DFT results

HSE06@PBE predicts that a nanosheet of Bi2Br3I3 has a calculated lowest direct bandgap of 3.581 eV.
LDA gives InAlO3 (indium aluminum oxide) in P63/mmc (-1% [0001] uniaxial strain) a calculated lowest direct bandgap of 2.636 eV.
GW (G₀W₀@PBE) gives GaAlN2 (gallium aluminum nitride) in R-3m a calculated lowest direct bandgap of 3.895 eV.
PBE+D3 gives AlGa3O6 (aluminum gallium oxide) in R3 ((10-10) plane strained biaxially by -1.6%) a calculated lowest direct bandgap of 3.639 eV. In experiments on Al0.5Ga1.5O3 (alloy, monoclinic beta, C2/m), the band gap is 5.15 eV (film, XPS energy loss onset).